{"compound": "WCoCuAl", "space_group": "P4mm, no. 99", "method": "PET-OMat-S (machine-learned potential)", "E_form [eV atom⁻¹]": 0.0}
{"compound": "RbGaH4", "space_group": "F-43m", "system": "on the lattice of CsGaH4", "method": "HISS", "theoretical smallest direct gap [eV]": 6.672}
{"compound": "SrCa2SnO", "space_group": "P4/mmm, no. 123", "method": "HSE06", "bulk modulus [GPa]": 54}
{"compound": "Pd3O8", "space_group": "R-3, no. 148", "method": "PBEsol", "N(E) within ~0.4 eV of E_F [states/eV per atom]": 0.512, "elastic stiffness coefficient c11 [GPa]": 204.8, "elastic stiffness coefficient c12 [GPa]": 140.3, "elastic stiffness coefficient c13 [GPa]": 84.44, "elastic stiffness coefficient c33 [GPa]": 168.4, "elastic stiffness coefficient c44 [GPa]": 3.01}
{"compound": "AgCu2I4", "space_group": "P-42m, no. 111", "system": "+2.4% isotropic strain within the (001) plane", "method": "PBEsol", "mean atomic volume [Å³/atom]": 31}
{"compound": "As4Se5", "space_group": "P21/m", "system": "at 1.5 GPa", "method": "rVV10", "remark": "without LO-TO splitting", "ω_max(Γ) [cm⁻¹]": 232}
{"compound": "ScPtPdZn", "space_group": "I-4m2", "method": "PBEsol", "N(E) within ~0.2 eV of E_F [states/eV per atom]": 0.337, "mean magnitude of the group velocity on the Fermi surface [10⁵ m/s]": 6.252, "modulus of rigidity (Hill average) [GPa]": 58.21, "aggregate Young's modulus Y (VRH) [GPa]": 155.8, "elastic stiffness coefficient c11 [GPa]": 201.0, "elastic stiffness coefficient c12 [GPa]": 132.3}
{"compound": "CoCuPt8", "space_group": "Cmmm", "method": "LDA", "remark": "doubtful: it includes the strain energy of another functional's geometry", "energy relative to the composition-weighted average of CoPt4 and CuPt4 in their I4/mmm forms [meV/atom]": 26.94}
{"compound": "CaRh2O6", "space_group": "P-31m, no. 162", "method": "r2SCAN", "remark": "doubtful", "elastic stiffness coefficient c44 [GPa]": 38.30, "isotropic Poisson ratio (VRH)": 0.374, "polycrystalline longitudinal elastic wave velocity v_l [km s⁻¹]": 5.483, "transverse sound velocity v_t of the polycrystalline aggregate [km s⁻¹]": 2.456, "Debye temperature Θ_D from the average sound velocity [K]": 354.2}
{"compound": "Be2HgZnTe4", "space_group": "Cm, no. 8", "method": "LDA", "remark": "doubtful: it includes the strain energy of another functional's geometry", "E_form [eV atom⁻¹]": -0.3}
{"compound": "HfPtZn", "space_group": "Cmcm, no. 63", "method": "SevenNet-l3i5 (machine-learned potential)", "mean atomic volume [Å³/atom]": 17}
{"compound": "TaMo", "space_group": "Cmme", "method": "PBEsol", "mean atomic volume [Å³/atom]": 16}
{"compound": "FeCr2S4", "space_group": "C2/m", "system": "at 3 GPa", "method": "PET-OMat-S (machine-learned potential)", "remark": "without LO-TO splitting", "ω_max(Γ) [cm⁻¹]": 411, "measured": "FeCr2S4 (cubic spinel, Fd-3m) at ambient pressure: highest zone-centre phonon = 380 cm⁻¹ (single crystal, FIR reflectivity)"}
{"compound": "KAgC2", "space_group": "P4/mmm, no. 123", "method": "rMS-RPBEl", "E_form [eV atom⁻¹]": 0.3}
{"compound": "Sc3ZnS", "space_group": "Pm-3m, no. 221", "method": "PBEsol", "isotropic Poisson ratio (VRH)": 0.239, "polycrystalline longitudinal elastic wave velocity v_l [km s⁻¹]": 6.362, "transverse sound velocity v_t of the polycrystalline aggregate [km s⁻¹]": 3.727, "Debye temperature Θ_D from the average sound velocity [K]": 444.7}
{"compound": "Y3Sc2GaN6", "space_group": "P4/mmm", "method": "PET-MAD-S 1.6 (machine-learned potential)", "elastic stiffness coefficient c44 [GPa]": 126.1, "isotropic Poisson ratio (VRH)": 0.194, "polycrystalline longitudinal elastic wave velocity v_l [km s⁻¹]": 7.778, "transverse sound velocity v_t of the polycrystalline aggregate [km s⁻¹]": 4.791, "Debye temperature Θ_D from the average sound velocity [K]": 670.0}